## Sr2HfZrO6 (I4/m, tetragonal)
DFT-LDA results
remark: without LO-TO splitting
top zone-centre optical mode: 827 cm-1

## nickel oxide (P42/mmc, tetragonal)
DFT-LDA results
remark: without LO-TO splitting
top zone-centre optical mode: 695 cm-1
experimental value: NiO (R-3m): highest zone-centre phonon 398.6 cm⁻¹ (295 K, infrared reflectivity)

## Sr3SiSe (P3m1), at 1 GPa
GGA-PBE results
remark: without LO-TO splitting
top zone-centre optical mode: 267 cm-1

## Si5Ge3 (P-43m, cubic)
Tersoff (force field) results
remark: without LO-TO splitting
top zone-centre optical mode: 497 cm-1

## SnSi4C5 (I-4m2, tetragonal), biaxial ε∥ = +1.5%, (001) plane
GGA-PBE results
remark: without LO-TO splitting
top zone-centre optical mode: 838 cm-1

## anti-Ruddlesden-Popper Sr4Sb2O (I4/mmm, tetragonal)
GGA-PBEsol results
remark: without LO-TO splitting
top zone-centre optical mode: 302 cm-1

## CV2 (P-3m1), +0.75% biaxial strain in the (0001) plane
r²SCAN results
remark: without LO-TO splitting
top zone-centre optical mode: 673 cm-1

## antifluorite magnesium stannide
AM05 results
remark: without LO-TO splitting
top zone-centre optical mode: 216 cm-1
experimental value: highest zone-centre phonon 221 cm⁻¹ (antifluorite, ceramic, 300 K, Raman spectroscopy)

## Na3Fe3PtO8 (R-3m)
PET-OMat-S (machine-learned potential) results
remark: not the ground state; without LO-TO splitting
top zone-centre optical mode: 547 cm-1

## Si3C (R3m), -3% uniaxial strain along [0001]
PET-OMAD-S (machine-learned potential) results
remark: without LO-TO splitting
top zone-centre optical mode: 755 cm-1

## Ga3As2Sb (P3m1)
RPBE results
remark: without LO-TO splitting
top zone-centre optical mode: 242 cm-1

## ZrHfS4 (Pmmn, orthorhombic)
DFT-LDA results
remark: without LO-TO splitting
top zone-centre optical mode: 381 cm-1

## In2PAs (P-4m2)
PET-OMAD-S (machine-learned potential) results
remark: without LO-TO splitting
top zone-centre optical mode: 297 cm-1

## RuNiGe2 (P4/mmm, tetragonal), biaxial ε∥ = +3%, (001) plane
WC results
remark: without LO-TO splitting
top zone-centre optical mode: 255 cm-1

## Hg4Se3Te (Pmm2, orthorhombic)
r²SCAN results
remark: without LO-TO splitting
top zone-centre optical mode: 166 cm-1

## trigonal Te (P3221)
MACE-MPA-0+D3(BJ) (machine-learned potential) results
remark: doubtful: it relaxed to a cell whose proportions differ from the given one's by over 8%; without LO-TO splitting
top zone-centre optical mode: 97 cm-1
experimental value: highest zone-centre phonon 141.1 cm⁻¹ (hexagonal (trigonal) tellurium, Raman)

## Ru2CoPtAl4 (Cmmm, orthorhombic)
MACE-MPA-0 (machine-learned potential) results
remark: without LO-TO splitting
top zone-centre optical mode: 374 cm-1

## SnSi2GeO8 (C2, monoclinic), [010] axis strained uniaxially by +2.4%
GGA-PBEsol results
remark: without LO-TO splitting
top zone-centre optical mode: 1071 cm-1

## Ge2Si3 (C2/m)
Tersoff (force field) results
remark: without LO-TO splitting
top zone-centre optical mode: 525 cm-1

## CoAl3 (R-3m)
PET-OMat-S (machine-learned potential) results
remark: without LO-TO splitting
top zone-centre optical mode: 370 cm-1

## AgCuAl2 (P2/m, monoclinic)
GGA-PBE results
remark: without LO-TO splitting
top zone-centre optical mode: 320 cm-1

## La2Ag4MgIn (P4/mmm, tetragonal)
PET-MAD-S 1.6 (machine-learned potential) results
remark: without LO-TO splitting
top zone-centre optical mode: 164 cm-1

## HfSiC2 (P63mc, hexagonal)
GGA-PBEsol results
remark: without LO-TO splitting
top zone-centre optical mode: 835 cm-1

## RuFe2Co (P4/mmm, tetragonal)
GGA-PBEsol results
remark: without LO-TO splitting
top zone-centre optical mode: 259 cm-1

## Mo2S2SeTe (P3m1), -1% uniaxial strain along [0001]
PBE+D3(BJ) results
remark: without LO-TO splitting
top zone-centre optical mode: 444 cm-1

## Pb2SnTiO6 (Fm-3m, cubic)
MACE-MPA-0 (machine-learned potential) results
remark: without LO-TO splitting
top zone-centre optical mode: 746 cm-1

## orthorhombic indium monosulfide, under 1 GPa pressure
GGA-PBEsol results
remark: without LO-TO splitting
top zone-centre optical mode: 316 cm-1
experimental value: InS (Pnnm) at ambient pressure: highest zone-centre phonon 317.6 cm⁻¹ (single crystal, 300 K, Raman scattering)

## GeSi3 (Pmc21, orthorhombic), [001], [100] shear strain component = +6.75%
PET-MAD-S 1.6 (machine-learned potential) results
remark: without LO-TO splitting
top zone-centre optical mode: 489 cm-1
experimental value: Si0.75Ge0.25 (diamond-type random alloy, Fd-3m): highest zone-centre phonon 502 cm⁻¹ (film, 300 K, Raman scattering)

## HfTiN2 (Pmmn, orthorhombic), biaxial ε∥ = -1%, (001) plane
GGA-PBE results
remark: without LO-TO splitting
top zone-centre optical mode: 569 cm-1

## BST50 (P4mm, tetragonal)
GGA-PBE results
remark: without LO-TO splitting
top zone-centre optical mode: 766 cm-1

## cubic cesium hexafluoroaluminate, [111] axis strained uniaxially by +1%
GGA-PBEsol results
remark: without LO-TO splitting
top zone-centre optical mode: 547 cm-1

## LaAgO2 (R-3m, rhombohedral), [0001] axis strained uniaxially by -1%
DFT-LDA results
remark: without LO-TO splitting
top zone-centre optical mode: 614 cm-1